When C14H10N2 (P21/c) at ambient pressure is measured, the volume is 9.51 Å³/atom (296 K, diffraction). Calculations on C14H10N2 (P2_1/c) (at 2 gigapascals) with HSE06+D3(BJ) yield a volume of 8.1 Å3/atom.
With r2SCAN, we obtain for BaCa3S4 (Cmmm) a volume of 25.7 Å3/atom.
With r2SCAN, we obtain for La3GeN2 (I4/mmm) a volume of 24.0 Å3/atom.
With PBEsol, we obtain for selenospinel CuRh2Se4 (-1.5% (100) biaxial strain) a volume of 19.0 Å3/atom.
With r2SCAN, we obtain for ordered Hf0.625Zr0.375N (P2/m) (-2.25% (001) biaxial strain) a volume of 11.4 Å3/atom.
Calculations on LaPt (P6_3/mmc) with r2SCAN+rVV10 yield a volume of 26.2 Å3/atom.
As measured, MgAl2O4 (Fd-3m) has a volume of 9.45 Å³/atom (diffraction). Calculations on MgAl2O4 spinel (Fd-3m) with MACE-MPA-0 (machine-learned potential) yield a volume of 9.7 Å3/atom.
With r2SCAN+D3(BJ), we obtain for TiS2O6 (P-3m1) a volume of 13.3 Å3/atom.
With HSE06, we obtain for CsCN (Cc) (at 0.5 GPa) a volume of 30.9 Å3/atom.
Calculations on FeCoNi6 (Cmcm) (-0.5% biaxial strain in the (010) plane) with PBEsol yield a volume of 10.5 Å3/atom.
With EAM (force field), we obtain for Fe5CoNi6 (Cmmm) a volume of 11.3 Å3/atom.
Calculations on PtSbSe (P213) with LDA yield a volume of 21.1 Å3/atom.
With MACE-MPA-0 (machine-learned potential), we obtain for TiFeBC (P4/nmm) (remark: not the ground state) a volume of 9.5 Å3/atom.
With r2SCAN, we obtain for V4Fe7RhSi4 (P-43m) (remark: doubtful) a volume of 11.3 Å3/atom.
With HSE03, we obtain for TaMo3 (Immm) a volume of 16.0 Å3/atom.
When unstrained MgGeO3 (C2/c) is measured, the volume is 10.88 Å³/atom (293 K, diffraction). Calculations on MgGeO3 (Pbca) (-1.5% (001) biaxial strain) with HSE06 yield a volume of 11.1 Å3/atom.
Calculations on MgCo2 (Fd-3m) with SCAN+rVV10 yield a volume of 12.9 Å3/atom.
With HSE06, we obtain for ordered Mg0.25Hg0.75S (P-43m) a volume of 25.1 Å3/atom.
Calculations on Pb2ZnNSb (P2_1/m) with PBEsol yield a volume of 24.0 Å3/atom.
Calculations on Ga2AlAs3 (Cm) with r2SCAN yield a volume of 22.8 Å3/atom.
Calculations on ZrMoCN (R3m) (at 3 GPa) with r2SCAN yield a volume of 11.2 Å3/atom.
Calculations on 2H-WSSe (P63mc) with rev-vdW-DF2 yield a volume of 19.2 Å3/atom.
With PBEsol, we obtain for HfTi3CN2 (P1) (-2.4% [100] uniaxial strain) a volume of 11.3 Å3/atom.
With PET-OMat-S (machine-learned potential), we obtain for In7Te (Fm-3m) (-1.6% uniaxial strain along [111]) a volume of 28.8 Å3/atom.